First-principles data

crystal & space group & case & experiment & method & result \\
\hline
ZrTi3CrMn3Fe4 & R3m & (11-26) surface & - & r²SCAN & surface energy σ 2.26 J/m² \\
copper tin telluride (Cu$_4$SnTe$_4$) & C2/m, #12 & - & - & r2SCAN+rVV10 & mass per unit volume 6.51 g/cm³; energy relative to competing phases 42 meV per atom; cohesive energy per atom 3.43 eV atom⁻¹; density of states at the Fermi energy 0.27 per eV per atom \\
intermetallic MnFeGa & P6$_3$/mmc, #194 & - & - & r²SCAN & mass per unit volume 7.50 g/cm³; cohesive energy per atom 3.68 eV atom⁻¹; density of states at the Fermi energy 0.219 per eV per atom \\
In(OH)3 & R-3 & - & In(OH)3 (cubic, Im-3): band gap 4.99 eV (powder, UV-vis diffuse reflectance) & HSE06 & computed smallest valence-to-conduction band separation at the same k-point 4.81 eV; computed band gap in the presence of spin-orbit coupling 4.68 eV \\
CrSCl & I4$_1$/a, #88 & - & - & r2SCAN+rVV10 fit to orders & magnon band width W$_{mag}$ (fit to spin configurations) 57 meV; paramagnetic Curie temperature θ$_p$ by total-energy mapping of magnetic orders 219 K; T$_C$^MFA (total-energy mapping) 219 K; spin wave stiffness coefficient from exchange constants fitted to spin configurations 39 meV Å² \\
Sn$_3$Zn$_{11}$Ge$_4$Sb$_2$Te$_{10}$ & I$\bar{4}$m2, #119 & (001) slab & - & PBEsol & work function φ 4.29 eV \\
Sr$_5$GeAs$_2$ & C2/c, #15 & spin-restricted & - & r²SCAN & average volume per atom 33.5 Å3/atom \\
delta-AuSn & P63/mmc & - & volume 22.35 Å³/atom (diffraction) & r²SCAN & average volume per atom 23.0 Å3/atom \\
ScGeO$_5$B & Pnnm, #58 & - & - & r²SCAN & net magnetic moment μ 0.00 μB per atom \\
Cu$_5$Te$_2$F & I$\bar{4}$c2, #120 & - & - & r2SCAN+rVV10 & net magnetic moment μ 0.00 μB per atom \\
Fe$_5$AsN$_4$ & Pmm2, #25 & - & - & r2SCAN+rVV10 & net magnetic moment μ 0.00 μB per atom \\
aluminum titanium oxide (Al$_2$Ti$_3$O$_5$) & C2/m, #12 & - & - & r2SCAN+U & net magnetic moment μ 0.00 μB per atom \\